DFT results

Compound & Symmetry & System & Theory & Remark & Theoretical optical gap [eV] & experiment \\
\hline
orthorhombic ZnGeN2 & Pna21 & on the r2SCAN structure & r2SCAN with independent particles and HSE06's gap, where absorption reaches 1 per μm & - & 3.31 & band gap 3.2 eV (powder, diffuse reflectance at room temperature) \\
zircon-type LuVO$_4$ & I4$_1$/amd, #141 & at the r2SCAN geometry & r2SCAN with independent particles and HSE06's gap, where absorption reaches 1 per μm & - & 4.75 & band gap 3.8 eV (single crystal) \\
BiCu3S3 & P212121 & on the r2SCAN structure & r2SCAN with independent particles and HSE06's gap, where absorption reaches 1 per μm & by direct transitions alone, 0.31 eV above the indirect gap & 2.02 & optical gap 1.45 eV (approximate value) \\
OsSb2 & Pnnm & on the r2SCAN structure & G0W0 and the Wannier-Mott model, for the lowest exciton, which may be dark or indirect & estimated for the indirect exciton, with the direct one at 1.07 eV, and with the binding by the Wannier–Mott model & 0.70 & band gap 0.2 eV \\
Li2In2SiSe6 & Cc & on the r2SCAN+rVV10 structure & r2SCAN+rVV10 with independent particles and HSE06's gap, where absorption reaches 1 per μm & - & 2.72 & band gap 2.54 eV (powder) \\
Li(H$_2$SeO$_3$)(HSeO$_3$) & Pc, #7 & at the r2SCAN geometry & G0W0 and the Bethe-Salpeter equation, for the lowest exciton, which may be dark or indirect & - & 5.83 & optical gap 4.9 eV (single crystal, 293 K, optical absorption edge) \\
X2-Y$_2$SiO$_5$ & - & at the r2SCAN geometry & r2SCAN with independent particles and r2SCAN's gap, where absorption reaches 1 per μm & - & 5.65 & optical gap 6.69 eV (8 K) \\
Li$_2$EuGeS$_4$ & I$\bar{4}$2m, #121 & at the r2SCAN geometry & r2SCAN with independent particles and HSE06's gap, where absorption reaches 1 per μm & by direct transitions alone, 0.10 eV above the indirect gap & 2.23 & band gap 2.54 eV (tetragonal) \\
K3SmGa3B12S12I & P6322 & on the r2SCAN structure & G0W0 and the Bethe-Salpeter equation, for the lowest exciton, which may be dark or indirect & 4f levels left out & 3.86 & optical gap 2.35 eV (diffuse reflectance) \\
In$_4$Te$_3$ & Pnnm, #58 & using the r2SCAN-rVV10 relaxed structure & G0W0 and the Wannier-Mott model, for the lowest exciton, which may be dark or indirect & with the binding by the Wannier–Mott model & 0.56 & band gap 0.48 eV \\
Cs$_2$Cd$_3$Te$_4$ & Ibam, #72 & using the r2SCAN-rVV10 relaxed structure & r2SCAN+rVV10 with independent particles and HSE06's gap, where absorption reaches 1 per μm & - & 2.61 & band gap 2.45 eV (single crystal, direct, undoped) \\
demicheleite-(Br) (BiSBr) & - & using the r2SCAN-rVV10 relaxed structure & r2SCAN+rVV10 with independent particles and HSE06's gap, where absorption reaches 1 per μm & by direct transitions alone, 0.16 eV above the indirect gap & 2.83 & optical gap 1.96 eV (optical absorption) \\
K$_2$ReH$_9$ & P$\bar{6}$2m, #189 & at the r2SCAN geometry & G0W0 and the Bethe-Salpeter equation, for the lowest exciton, which may be dark or indirect & - & 6.36 & - \\
Ba$_4$Ga$_4$SnSe$_{12}$ & P$\bar{4}$2$_1$c, #114 & using the r2SCAN-rVV10 relaxed structure & G0W0 and the Bethe-Salpeter equation, for the lowest exciton, which may be dark or indirect & - & 2.69 & band gap 2.16 eV (tetragonal) \\
RbInS2 & C2/c & on the r2SCAN+rVV10 structure & r2SCAN+rVV10 with independent particles and HSE06's gap, where absorption reaches 1 per μm & - & 3.31 & - \\
Ba$_3$Er$_2$P$_4$S$_{16}$ & Pbcn, #60 & at the r2SCAN geometry & r2SCAN with independent particles and HSE06's gap, where absorption reaches 1 per μm & 4f levels left out & 3.59 & - \\
KV$_2$O$_4$(IO$_3$)$_3$ & Ima2, #46 & at the r2SCAN geometry & r2SCAN with independent particles and HSE06's gap, where absorption reaches 1 per μm & - & 2.86 & - \\
Gd(NO$_3$)(OH)$_2$ & P2$_1$, #4 & using the r2SCAN-rVV10 relaxed structure & r2SCAN+rVV10 with independent particles and HSE06's gap, where absorption reaches 1 per μm & - & 5.61 & - \\
vacancy-ordered double perovskite Cs$_2$TeI$_6$ & - & using the r2SCAN-rVV10 relaxed structure & r2SCAN+rVV10 with independent particles and HSE06's gap, where absorption reaches 1 per μm & by direct transitions alone, 0.36 eV above the indirect gap & 2.13 & optical gap 1.59 eV (UV-vis reflectance) \\
Eu$_2$ZnGe$_2$OS$_6$ & P$\bar{4}$2$_1$m, #113 & at the r2SCAN geometry & r2SCAN with independent particles and HSE06's gap, where absorption reaches 1 per μm & - & 1.95 & band gap 2.35 eV (powder, diffuse reflectance) \\
BaSn2S5 & Pccn & on the r2SCAN+rVV10 structure & G0W0 and the Wannier-Mott model, for the lowest exciton, which may be dark or indirect & estimated for the indirect exciton, with the direct one at 2.72 eV, and with the binding by the Wannier–Mott model & 2.62 & BaSn2S5 (orthorhombic): band gap 2.35 eV (single crystal, approximate value) \\
Bi2I4O13 & P212121 & on the r2SCAN structure & r2SCAN with independent particles and HSE06's gap, where absorption reaches 1 per μm & - & 4.54 & - \\
Sr(NO$_3$)$_2$ & Pa$\bar{3}$, #205 & at the r2SCAN geometry & r2SCAN with independent particles and G0W0's gap, where absorption reaches 1 per μm & - & 8.05 & - \\
NaIn(TeO$_3$)$_2$ & Pbca, #61 & at the r2SCAN geometry & G0W0 and the Bethe-Salpeter equation, for the lowest exciton, which may be dark or indirect & - & 4.50 & - \\